Calculated properties

## scandium aluminate (ScAlO3) [R3c], biaxial ε_∥ = -1.6%, (0001) plane
PBEsol results
total energy per atom referenced to zero strain: 7.879 meV atom⁻¹
average in-plane stress (tensile positive): -8.062 GPa

## PbBi [R-3m]
PBE results
mean atomic volume: 32.1 Å^3/atom

## willemite-II Si3N4 [I-43d], -1.5% uniaxial strain along [001]
GFN1-xTB (tight binding) results
mean atomic volume: 10.4 Å^3/atom
lab value: unstrained Si3N4 (P63/m): volume 10.39 Å³/atom (150 K, diffraction)

## TaW6Mo [P2/m]
PET-OMAD-S (machine-learned potential) results
lowest optical phonon frequency at Γ (imaginary shown as negative): 79.02 1/cm

## ordered Mg0.5Zn0.5O [R-3m], -1.5% axial strain in the [11-20] direction
PBEsol+D3 results
total energy per atom referenced to zero strain: 2.060 meV atom⁻¹
uniaxial stress (+ tensile, − compressive): -4.538 GPa

## BaIn4 [I4/mmm]
PBEsol results
mean atomic volume: 29.3 Å^3/atom

## L12 TaIr3 [Pm-3m]
LDA results
D(E) averaged from about 0.2 eV below to about 0.2 eV above E_F: 0.390 states/eV per atom
Fermi-surface average of v_F: 5.876 10⁵ m/s

## Sr2ScNbO6 [P4/mmm]
LDA results
remark: doubtful: it includes the strain energy of another functional's geometry
formation energy from the elements: -3.56 eV/atom

## Ga2LuAlO6 [R3], -2% axial strain in the [0001] direction
PBE results
unit-cell parameter a: 5.206 Å
lattice constant c: 13.31 Å
D_calc: 6.974 g/cm³
average nearest-neighbor distance: 1.956 Å
minimum first-shell distance around Lu: 2.145 Å
maximum distance from Lu to its first-shell neighbors: 2.360 Å

## MoW2S3Se3, isolated sheet
PBEsol results
remark: doubtful
EA: 4.20 eV

## NbCo2Al [P4/mmm]
WC results
D(E) averaged from about 0.2 eV below to about 0.2 eV above E_F: 0.735 states/eV per atom
Fermi-surface average of v_F: 3.840 10⁵ m/s

## B2 CoTi [Pm-3m]
r2SCAN+rVV10 results
net magnetic moment μ: 0.45 μB per atom

## Ti3Cu3Ga2B [Amm2]
PBE results
remark: doubtful: it includes the strain energy of another functional's geometry
formation energy from the elements: -0.16 eV/atom

## W2MoReS8 [Imm2], -1.2% axial strain in the [100] direction
GFN1-xTB (tight binding) results
remark: doubtful: it relaxed to a cell whose proportions differ from the given one's by over 8%
D(E) averaged from about 0.4 eV below to about 0.4 eV above E_F: 0.224 states/eV per atom
total energy per atom referenced to zero strain: 1.140 meV atom⁻¹
uniaxial stress (+ tensile, − compressive): -1.475 GPa

## w-aluminum nitride, -3% axial strain in the [11-20] direction
r²SCAN results
theoretical direct gap E_g,dir: 4.862 eV
lab value: unstrained AlN (wurtzite, P63mc): band gap 6.2 eV (298 K)

## YScAlN3 [C2/m]
PBEsol results
remark: doubtful: it includes the strain energy of another functional's geometry
formation energy from the elements: -1.66 eV/atom

## magnesium germanium nitride (MgGeN2) [P3m1]
SCAN results
remark: doubtful
m_h* (harmonic average over directions): 0.461 mₑ

## HgMg7S6Se2 [Cm]
PBE results
m_h* (harmonic average over directions): 0.720 mₑ

## MnFeAlAs [P21], +2% uniaxial strain along [100], other dimensions held
PBEsol results
net magnetic moment μ: 0.79 μB per atom

## Cu3TaAs2I2 [Cmm2], biaxial ε_∥ = +0.75%, (010) plane
PW91 results
theoretical direct gap E_g,dir: 0.794 eV

## Ge4SSe3 [Imma]
LDA results
remark: without LO-TO splitting
top zone-centre optical mode: 195 1/cm

## La2TiGaO6 [P4/mmm], at 5 GPa
PBE results
DOS at E_F: 0.318 states/eV per atom
maximum site-projected spin moment: 0.487 μ_B

## KFeSSe [Cc], biaxial ε_∥ = +3.6%, (001) plane
MACE-MPA-0 (machine-learned potential) results
remark: not the ground state
total energy per atom referenced to zero strain: 5.819 meV atom⁻¹
average in-plane stress (tensile positive): 0.867 GPa

## PdNi3 [Pmmm]
BLYP results
D(E) averaged from about 0.2 eV below to about 0.2 eV above E_F: 1.615 states/eV per atom
Fermi-surface average of v_F: 2.221 10⁵ m/s
near-E_F spin polarization: -79.52 %
maximum site-projected spin moment: 0.705 μ_B